{"compound": "CuAu-ordered InGaSb2", "method": "PBEsol", "lattice parameter a [Å]": 4.468, "c [Å]": 6.324, "calculated density [g/cm^3]": 5.631, "nearest-neighbor distance averaged over all atoms [Å]": 2.707, "min. Sb–1NN distance [Å]": 2.675, "distance from Sb to its farthest first-shell neighbor [Å]": 2.801}
{"compound": "cubic Er4CoSi12", "space_group": "Im-3m", "method": "PBE", "lattice parameter a [Å]": 8.234}
{"compound": "InGaAsSb", "space_group": "R3m", "system": "+3.6% biaxial strain in the (0001) plane", "method": "PBE", "lattice parameter a [Å]": 4.542, "c [Å]": 21.26, "calculated density [g/cm^3]": 5.000, "nearest-neighbor distance averaged over all atoms [Å]": 2.684, "min. Sb–1NN distance [Å]": 2.691, "distance from Sb to its farthest first-shell neighbor [Å]": 2.826}
{"compound": "Ti3MoCo2", "space_group": "Fmm2", "system": "+3% uniaxial strain along [100]", "method": "PBE", "lattice parameter a [Å]": 5.100, "unit-cell edge length b [Å]": 8.522, "c [Å]": 8.044, "calculated density [g/cm^3]": 6.791, "nearest-neighbor distance averaged over all atoms [Å]": 2.517, "min. Mo–1NN distance [Å]": 2.575}
{"compound": "DyFe2SiC", "space_group": "Cmcm", "method": "PBE", "lattice parameter a [Å]": 3.747, "unit-cell edge length b [Å]": 10.40, "c [Å]": 6.759}
{"compound": "wurtzite ZnTe", "system": "+3% (0001) biaxial strain", "method": "PBEsol", "lattice parameter a [Å]": 4.409, "c [Å]": 6.935, "calculated density [g/cm^3]": 5.489, "nearest-neighbor distance averaged over all atoms [Å]": 2.642, "min. Te–1NN distance [Å]": 2.642, "distance from Te to its farthest first-shell neighbor [Å]": 2.676, "experimental value": "unstrained ZnTe (P63mc): a = 4.27, c = 6.99 Å (diffraction); unstrained ZnTe (sphalerite, F-43m): density = 5.68 g/cm³"}
{"compound": "orthorhombic InAlN2", "space_group": "Pmn21", "system": "under 3 GPa", "method": "PBE", "lattice parameter a [Å]": 3.301, "unit-cell edge length b [Å]": 5.870, "c [Å]": 5.296, "calculated density [g/cm^3]": 5.495, "nearest-neighbor distance averaged over all atoms [Å]": 1.950, "min. In–1NN distance [Å]": 2.128}
{"compound": "Hf2ZrSiSe8", "space_group": "Amm2", "system": "at 1 GPa", "method": "PBE+D3(BJ)", "lattice parameter a [Å]": 5.215, "unit-cell edge length b [Å]": 7.405, "c [Å]": 14.89, "calculated density [g/cm^3]": 6.401, "nearest-neighbor distance averaged over all atoms [Å]": 2.512, "min. Hf–1NN distance [Å]": 2.539}
{"compound": "orthorhombic NiCuZn2", "space_group": "Pmmm", "system": "-2.4% (010) biaxial strain", "method": "PBE", "lattice parameter a [Å]": 2.633, "unit-cell edge length b [Å]": 3.566, "c [Å]": 5.303, "calculated density [g/cm^3]": 8.437, "nearest-neighbor distance averaged over all atoms [Å]": 2.573, "min. Cu–1NN distance [Å]": 2.602}
{"compound": "rhombohedral ThCo3", "space_group": "R-3m", "system": "+0.5% (0001) biaxial strain", "method": "PBEsol", "lattice parameter a [Å]": 4.913, "c [Å]": 24.38, "calculated density [g/cm^3]": 11.99, "nearest-neighbor distance averaged over all atoms [Å]": 2.521, "min. Th–1NN distance [Å]": 2.834, "distance from Th to its farthest first-shell neighbor [Å]": 3.362, "experimental value": "unstrained ThCo3 (PuNi3 type, R-3m): a = 5.038, c = 24.64 Å"}
{"compound": "orthorhombic Sn3Pb3Si2", "space_group": "Pmm2", "method": "PBEsol", "lattice parameter a [Å]": 4.408, "unit-cell edge length b [Å]": 4.503, "c [Å]": 13.22, "calculated density [g/cm^3]": 6.542, "nearest-neighbor distance averaged over all atoms [Å]": 2.736, "min. Pb–1NN distance [Å]": 2.708}
{"compound": "Bi2InSbTe6", "system": "atomically thin sheet", "method": "PBE", "lattice parameter a [Å]": 4.366, "unit-cell edge length b [Å]": 7.554, "nearest-neighbor distance averaged over all atoms [Å]": 3.023, "thickness t measured between outermost atomic centres [Å]": 7.458, "min. Bi–1NN distance [Å]": 3.022, "distance from Bi to its farthest first-shell neighbor [Å]": 3.293}
{"compound": "c-BN", "method": "r2SCAN", "lattice parameter a [Å]": 3.610, "calculated density [g/cm^3]": 3.505, "nearest-neighbor distance averaged over all atoms [Å]": 1.563, "min. B–1NN distance [Å]": 1.563, "distance from B to its farthest first-shell neighbor [Å]": 1.563, "experimental value": "a = 3.615 Å (cubic (fcc)), density = 3.45 g/cm³ (cubic (borazon), single crystal)"}
{"compound": "MoPAs", "space_group": "Cm", "system": "+1.6% uniaxial strain along [100]", "method": "r2SCAN", "lattice parameter a [Å]": 8.939, "unit-cell edge length b [Å]": 3.241, "c [Å]": 7.631, "calculated density [g/cm^3]": 6.998, "nearest-neighbor distance averaged over all atoms [Å]": 2.469, "min. Mo–1NN distance [Å]": 2.482}
{"compound": "rhombohedral SrAl2TiO6", "space_group": "R32", "system": "under 5 GPa", "method": "r2SCAN", "lattice parameter a [Å]": 5.155, "c [Å]": 12.78, "calculated density [g/cm^3]": 4.837, "nearest-neighbor distance averaged over all atoms [Å]": 1.902, "min. O–1NN distance [Å]": 1.813, "distance from O to its farthest first-shell neighbor [Å]": 1.982}
{"compound": "hexagonal TmCo4B", "space_group": "P6/mmm", "method": "PBE", "lattice parameter a [Å]": 4.971, "c [Å]": 6.816, "experimental value": "a = 4.948, c = 6.862 Å (CeCo4B type, 298 K)"}